ordered Zr₃Se₁.₅S₀.₅ (Amm2, orthorhombic) was studied in GGA-PBEsol, where its volume per atom equals 20.3 Å3/atom. Ta₄In (I4/m, tetragonal) was studied in PET-MAD-S 1.6 (machine-learned potential), where its volume per atom equals 18.6 Å3/atom. NiPdTi2 (Pm) was studied in MACE-MPA-0 (machine-learned potential), where its volume per atom equals 14.7 Å3/atom. Zr₄CuSe₄S₄ (F4̄3m, cubic) was studied in SevenNet-l3i5 (machine-learned potential), where its volume per atom equals 23.0 Å3/atom. Within PET-OMat-S (machine-learned potential), Sc₇SnGeTe₂ (Cm, monoclinic) is found to have a volume per atom of 23.5 Å3/atom. Within GGA-PBEsol, Ca₄Se₃ (R3̄m, rhombohedral) is found to have a volume per atom of 28.1 Å3/atom. Within GGA-PBEsol, indium nitride (InN) is found to have a volume per atom of 15.5 Å3/atom. As measured, it has a volume of 15.39 Å³/atom (diffraction). Cs₂TcBr₆ (Fm3̄m, cubic) was studied in MACE-MPA-0 (machine-learned potential), where its volume per atom equals 37.5 Å3/atom. Within DFT-LDA, SrSO₂ (Aea2, orthorhombic) is found to have a volume per atom of 15.4 Å3/atom. Cu₃Al (C2/m, monoclinic) was studied in PET-OMAD-S (machine-learned potential) (remark: doubtful), where its volume per atom equals 11.9 Å3/atom. Within BEEF-vdW, Ta3NbSe3S3 (Pm) is found to have a volume per atom of 19.6 Å3/atom. Ti₃Ni₃Ge₂Si (P6̄2m, hexagonal) was studied in r²SCAN, where its volume per atom equals 13.4 Å3/atom. Ti₈Co₃Ni (C2/m, monoclinic) was studied in r²SCAN, where its volume per atom equals 14.4 Å3/atom. Within GGA-PBEsol, Sr3Zn3CdIn2Ga6 (C2) is found to have a volume per atom of 21.4 Å3/atom. Within PET-OMAD-S (machine-learned potential), K₄Cu₂SbBi (Amm2, orthorhombic) is found to have a volume per atom of 32.1 Å3/atom. Mg₃TiCoRh₃ (I2₁2₁2₁, orthorhombic) was studied in MACE-MPA-0 (machine-learned potential), where its volume per atom equals 14.7 Å3/atom.